Calculated properties

DFT (PBEsol) gives Al5Ga5C6As2 in No. 156 ((0001) in-plane biaxial strain of -0.5%) an average volume per atom of 14.0 Å^3/atom.
DFT (PBEsol) gives Hf3VO8 in Cmmm an average volume per atom of 10.1 Å^3/atom.
PET-OMat-S (machine-learned potential) predicts that TiBiFe2O6 in R3 (-1.5% uniaxial strain along [11-20]) has an average volume per atom of 12.1 Å^3/atom.
rVV10 gives manganese(II) chloride (MnCl2) in No. 12 ((001) in-plane biaxial strain of -1.2%) an average volume per atom of 22.4 Å^3/atom.
DFT (PBEsol) predicts that NiCdO2 in No. 166 has an average volume per atom of 10.8 Å^3/atom.
SevenNet-l3i5 (machine-learned potential) predicts that NbPb2ScO6 in No. 25 ((010) in-plane biaxial strain of -1.5%) has an average volume per atom of 14.1 Å^3/atom.
PET-OMAD-S (machine-learned potential) gives cubic barium stannate in No. 221 ((110) in-plane biaxial strain of -1.2%) an average volume per atom of 13.8 Å^3/atom. When unstrained BaSnO3 (Pm-3m) is measured, the volume is 13.87 Å³/atom (diffraction).
r2SCAN meta-GGA gives chalcopyrite BeSiN2 in I-42d (-1.2% uniaxial strain along [001]) an average volume per atom of 8.3 Å^3/atom. When unstrained BeSiN2 (Pna21) is measured, the volume is 8.36 Å³/atom (diffraction).
CHGNet 0.3.0 (machine-learned potential) gives B2 PtSc an average volume per atom of 18.1 Å^3/atom. In the lab, it shows a volume of 17.45 Å³/atom (diffraction).
DFT (PBE) predicts that In2Pt8P in No. 123 has an average volume per atom of 16.3 Å^3/atom.
PET-MAD-S 1.6 (machine-learned potential) gives Hg5S3Se2 in R3m an average volume per atom of 27.6 Å^3/atom.
MACE-MPA-0 (machine-learned potential) gives Sn2CaSrO6 in No. 51 (Pmma atomic arrangement with 33% mixed pairs) an average volume per atom of 13.4 Å^3/atom.